Computed values

We ran DFT (PBEsol) on tetragonal Ru$_2$Co$_3$PtAl$_6$ [P4/mmm] and found that its polycrystalline shear wave velocity is 3.524 km s⁻¹ and its Debye temperature Θ$_D$ from the average sound velocity is 504.4 K. We ran DFT (PBEsol) on hexagonal zinc telluride [P6$_3$mc] (-0.8% biaxial strain in the (10-10) plane) and found that its atomic volume is 27.7 Å^3/atom. When unstrained ZnTe (P63mc) is measured, the volume is 27.59 Å³/atom (diffraction). When tetragonal Ta$_2$Pt$_9$Ni [P4/mmm] is calculated with r2SCAN meta-GGA (remark: doubtful), the atomic volume is 15.2 Å^3/atom. We ran DFT (PBEsol) on ilmenite cadmium metastannate (+1% uniaxial strain along [11-20]) and found that its calculated E$_g$ (direct) is 1.152 eV. In the lab, unstrained CdSnO3 (ilmenite, R-3) shows a band gap of 3.07 eV. When monoclinic Li$_2$Ni$_2$TeO$_6$ [C2/m] is calculated with DFT (PBEsol) (remark: not the ground state), the max. atomic spin moment m$_s$ is 1.538 μB. We ran PET-MAD-S 1.6 (machine-learned potential) on trigonal ordered Cd$_{0.75}$Zn$_{0.25}$Se$_{0.625}$Te$_{0.375}$ [P3m1] and found that its atomic volume is 29.5 Å^3/atom. We ran r2SCAN+rVV10 on orthorhombic HNiS$_2$ [Pmn2$_1$] and found that its R(589 nm) is 39.02 %, its index of refraction at 589 nm is 3.064, its k (589 nm) is 1.893, its index of refraction at 193 nm is 1.541 and its k (193 nm) is 0.943. We ran MS-PBEl on tetragonal Zr$_2$GeBiTe$_2$ [P-4m2] and found that its D(E) averaged from about 0.2 eV below to about 0.2 eV above E$_F$ is 0.352 states/eV per atom.